Simulation summary

Task: estimate the r²SCAN result for GaIn$_5$Sb$_6$ (C222) (+1% biaxial strain in the (010) plane).
Answer: volume 34.4 Å³ per atom

Task: estimate the DFT-LDA result for ZnSn$_2$PbS$_4$ (P2/m).
Answer: volume 21.9 Å³ per atom

Q: What does r2SCAN+D3(BJ)-ATM give for VW$_3$S$_6$Se$_2$ (P3m1) (at 1 GPa)?
A: The volume is 18.3 Å³ per atom.

Q: What does GGA-PBEsol give for Sc2O (P-3m1)?
A: The volume is 15.2 Å³ per atom.

Task: estimate the GGA-PBEsol result for Al$_2$GaInCu$_4$S$_8$ (Amm2) (+1% uniaxial strain along [100]).
Answer: volume 19.0 Å³ per atom

Task: estimate the MACE-MPA-0 (machine-learned potential) result for Hg$_3$Zn$_3$S$_4$Te$_2$ (P3m1).
Answer: volume 26.5 Å³ per atom

Q: What does r²SCAN give for In$_2$Te (P6$_3$/mmc)?
A: The volume is 32.0 Å³ per atom.

Q: What does PET-OMat-S (machine-learned potential) give for Pd$_2$FeSe$_2$ (Ibam)?
A: The volume is 16.1 Å³ per atom.

Experimentally, MgTe (P63mc) has a volume of 33.00 Å³/atom (diffraction).
Task: estimate the HSE result for NiAs-type magnesium telluride (P6$_3$/mmc).
Answer: volume 26.0 Å³ per atom

Task: estimate the GGA-PBEsol result for ordered Ba0.5Ca0.5TiO3 (Pmm2).
Answer: volume 12.1 Å³ per atom

Task: estimate the PET-MAD-S 1.6 (machine-learned potential) result for Sn$_8$GePb$_7$ (P$\bar{4}$).
Answer: volume 37.3 Å³ per atom

Experiment gives CCl3F3Si (C2/m) a volume of 21.24 Å³/atom (diffraction).
Q: What does rVV10 give for CCl$_3$F$_3$Si (C2/m)?
A: The volume is 20.2 Å³ per atom.

Q: What does GGA-PBEsol give for BiCuEu (P6$_3$/mmc)?
A: The volume is 24.5 Å³ per atom.

Experimentally, PuB6 (Pm-3m) has a volume of 10.14 Å³/atom (diffraction).
Q: What does SevenNet-l3i5 (machine-learned potential) give for plutonium hexaboride (PuB$_6$) (P4/mmm)?
A: The volume is 9.9 Å³ per atom.

Task: estimate the GGA-PBEsol result for Cu$_3$SeF$_8$ (C222).
Answer: volume 14.1 Å³ per atom

Q: What does PET-MAD-S 1.6 (machine-learned potential) give for In4BiSe3 (I4/mmm)?
A: The volume is 26.8 Å³ per atom.

Task: estimate the rVV10 result for carbon ditelluride (CTe$_2$) (P4$_1$2$_1$2) (at 2 GPa).
Answer: volume 24.1 Å³ per atom

Experimentally, C8H12O4 (P-1) has a volume of 8.83 Å³/atom (296 K, diffraction).
Task: estimate the HSE06+D3(BJ) result for C$_8$H$_{12}$O$_4$ (P$\bar{1}$).
Answer: volume 8.1 Å³ per atom

Q: What does Stillinger-Weber (force field) give for Zn$_2$Cd$_2$SSe$_3$ (P3m1)?
A: The volume is 24.5 Å³ per atom.

Experimentally, unstrained TaS2 (Fmm2) has a volume of 35.06 Å³/atom (diffraction).
Q: What does vdW-DF3-opt1 give for 4Hb-TaS2 (P63/mmc) (+1% biaxial strain in the (0001) plane)?
A: The volume is 19.0 Å³ per atom.

Q: What does GGA-PBEsol give for HgLiTlTe$_2$ (I$\bar{4}$m2)?
A: The volume is 28.5 Å³ per atom.

Q: What does rev-vdW-DF2 give for C$_2$H$_4$FNS (P$\bar{1}$) (at 2 GPa)?
A: The volume is 9.8 Å³ per atom.

Task: estimate the HSE result for NiTi$_4$Hf$_2$Sb (Pm).
Answer: volume 17.6 Å³ per atom

Q: What does HSE give for TiCaGe$_2$O$_7$ (C2) (-0.5% biaxial strain in the (001) plane)?
A: The volume is 12.3 Å³ per atom.

When PbZrO3 (Pbam) is measured, the volume is 14.27 Å³/atom (100 K, diffraction).
Task: estimate the r²SCAN result for lead zirconate (PbZrO$_3$) (P4mm).
Answer: volume 14.6 Å³ per atom

Q: What does GGA-PBEsol give for ilmenite-type VCuO$_3$ (R$\bar{3}$)?
A: The volume is 9.7 Å³ per atom.

Task: estimate the GGA-PBEsol result for Hg3Zn5S6Se2 (P3m1) (+0.8% biaxial strain in the (0001) plane).
Answer: volume 22.4 Å³ per atom

Q: What does SevenNet-l3i5 (machine-learned potential) give for ZnHg$_2$Mg$_2$Te$_5$ (I$\bar{4}$m2) (+1% biaxial strain in the (001) plane)?
A: The volume is 34.8 Å³ per atom.

In experiments on In2O3 (R-3c), the volume is 12.61 Å³/atom (diffraction).
Task: estimate the PET-MAD-S 1.6 (machine-learned potential) result for indium oxide (In$_2$O$_3$) (Cmc2$_1$).
Answer: volume 19.2 Å³ per atom

Task: estimate the HSE06+D3(BJ) result for C$_9$H$_7$As$_3$ (P$\bar{1}$).
Answer: volume 13.6 Å³ per atom

Q: What does TPSS give for AlCsS$_2$ (Immm) (at 8 GPa)?
A: The volume is 23.8 Å³ per atom.

As measured, unstrained NaO4I (I41/a) has a volume of 14.18 Å³/atom (diffraction).
Q: What does GGA-PBEsol give for scheelite-type NaO$_4$I (I4$_1$/a) (+0.5% biaxial strain in the (001) plane)?
A: The volume is 14.0 Å³ per atom.